Computed values

[r2SCAN] cubic CdBe26Se27 [F-43m], no spin: formation energy from the elements = -0.92 eV per atom
[r2SCAN+rVV10] monoclinic Mg2CdZn2Se5 [C2]: formation energy from the elements = -1.05 eV per atom
[r2SCAN] monoclinic Sr2Pt2Sn [C2/c]: formation energy from the elements = -0.96 eV per atom
[r2SCAN] VAl8 [I4/mmm]: formation energy from the elements = -0.06 eV per atom
[HSE06+D3] Hg4BeSe5 [I-4]: formation energy from the elements = -0.39 eV per atom
[r2SCAN+rVV10] hexagonal La3NbSb5 [P6_3/mcm]: formation energy from the elements = -1.08 eV per atom
[r2SCAN] rhombohedral Ti2NbMo2 [R-3m]: formation energy from the elements = -0.11 eV per atom
[r2SCANh] Ag16Zn8Si8Se31S [P1]: formation energy from the elements = -0.52 eV per atom
[r2SCAN] Hf5Sn3B [P63/mcm]: formation energy from the elements = -0.59 eV per atom
[r2SCAN+rVV10] trigonal La2OBr2 [P-3m1]: formation energy from the elements = -2.47 eV per atom
[r2SCAN+rVV10] orthorhombic RuGa2 [Fddd]: formation energy from the elements = -0.46 eV per atom; vs lab value: formation enthalpy -123 kJ/mol, or -0.4249 eV/atom (powder, high-temperature direct synthesis calorimetry)
[r2SCAN+rVV10] SrSiO3 [Pm-3m]: formation energy from the elements = -3.09 eV per atom; vs lab value: SrSiO3 (C2/c): formation enthalpy -3.388 eV/atom
[r2SCAN] cubic ordered Ta0.5Nb0.5Tc [Fm-3m]: formation energy from the elements = -0.50 eV per atom
[r2SCAN] V4W3Mo4 [C2/m]: formation energy from the elements = -0.10 eV per atom
[r2SCAN+U] rhombohedral ScCr(BO3)2 [R-3]: formation energy from the elements = -2.95 eV per atom
[r2SCAN] orthorhombic Mg2ZrIn3 [Cmmm]: formation energy from the elements = -0.29 eV per atom